Simulation summary

We ran HSE06 on alpha-magnesium pyrovanadate (P21/c) and found that its lattice parameter along the a axis is 6.612 Å, its unit cell dimension b is 8.390 Å, its c lattice constant is 9.472 Å, its ρ_calc is 3.379 g/cc, its ⟨dNN⟩ is 1.749 Å and its conventional unit cell angle β is 101.0 °. Experiment gives it a = 6.605, b = 8.414, c = 9.483 Å (alpha, monoclinic, powder XRD, on the paper's own axes). Experiment gives Mg2V2O7 (triclinic, P-1) a density of 3.26 g/cm³ (from X-ray cell).